First-principles data

Crystal & Space group & System & Functional & Average volume per atom [A^3/atom] & experimental value \\
\hline
Ge6SSe3Te2 & C2/m & at 1.5 GPa & PET-OMat-S (machine-learned potential) & 23.2 & - \\
CaCrO2 & P4/mmm, tetragonal & - & PBE & 12.2 & - \\
In6Ga2Te7S & Amm2, orthorhombic & uniaxial [100] strain of +1% & r2SCAN & 31.4 & - \\
Sc2InAlN4 & R3m, rhombohedral & R3m chemical order, 30% hetero-pairs & PET-MAD-S 1.6 (machine-learned potential) & 10.8 & - \\
HfZr2CN2 & P3m1, trigonal & biaxial ε_∥ = -2%, (11-20) plane & PET-OMAD-S (machine-learned potential) & 11.6 & - \\
TaWN2 & P3m1, trigonal & - & SevenNet-0 (machine-learned potential) & 10.6 & - \\
Mg2YCP & P4mm, tetragonal & - & r2SCAN & 18.3 & - \\
CoAg & Pm-3m & - & PBEsol & 13.6 & - \\
Au & Fm-3m, cubic & - & PBE & 17.9 & volume 16.88 Å³/atom (293 K, diffraction) \\
MgZnO2 & P-3m1, trigonal & uniaxial [11-20] strain of -1.2% & r²SCAN+D3(BJ)-ATM & 9.4 & - \\
Au2AsCl & R3m & - & PBE & 24.8 & - \\
TlFeO3 & R-3c, rhombohedral & in the ferromagnetic phase & PBE & 11.4 & TlFeO3 (Pnma): volume 11.28 Å³/atom (diffraction) \\